DFT results

PBEsol predicts that Ga₂CO in I4̄2d has a mean atomic volume of 12.1 Å3/atom.
PBEsol predicts that zinc-blende CdS in F-43m (+1% uniaxial strain along [001]) has a mean atomic volume of 24.7 Å3/atom. In experiments on unstrained CdS (F-43m), the volume is 24.81 Å³/atom (diffraction).
r2SCAN predicts that lanthanum copper phosphide (LaCuP) in I4₁md has a mean atomic volume of 20.0 Å3/atom.
r2SCAN predicts that RbCd4P2As in R-3m (+1.5% biaxial strain in the (0001) plane) has a mean atomic volume of 26.5 Å3/atom.
MACE-MPA-0+D3(BJ) (machine-learned potential) predicts that GaVO4 in I-4 has a mean atomic volume of 20.0 Å3/atom.
PBEsol+D3 predicts that WZ InP has a mean atomic volume of 25.4 Å3/atom. In the lab, InP (F-43m) shows a volume of 25.03 Å³/atom (diffraction).
r2SCAN predicts that L12 AlCu₃ has a mean atomic volume of 12.1 Å3/atom.
PET-MAD-S 1.6 (machine-learned potential) predicts that Sn₅C₄Ge in I4̄ has a mean atomic volume of 18.1 Å3/atom.